{"compound": "MgEu₂PBr₃", "space_group": "P-3m1, No. 164", "method": "the Hubbard-I limit (on PBEsol, with multiplets scaled to measurement)", "valence of the f ion in the Hubbard-I limit": 2}
{"compound": "EuSiF₆", "space_group": "R-3m, No. 166", "method": "the Hubbard-I limit (on PBEsol, with multiplets scaled to measurement)", "valence of the f ion in the Hubbard-I limit": 2}
{"compound": "Zn₃HgRh₂U₃", "space_group": "P-62m, No. 189", "method": "the Hubbard-I limit (on PBEsol, with multiplets scaled as the lanthanides' are)", "valence of the f ion in the Hubbard-I limit": 4, "energy to transfer an electron from the valence band to the f shell (Hubbard-I) [eV]": 0.3}
{"compound": "BiUTe", "space_group": "I4/mmm", "method": "the Hubbard-I limit (on PBEsol, with multiplets scaled as the lanthanides' are)", "valence of the f ion in the Hubbard-I limit": 3, "energy to transfer an electron from the valence band to the f shell (Hubbard-I) [eV]": 4.1}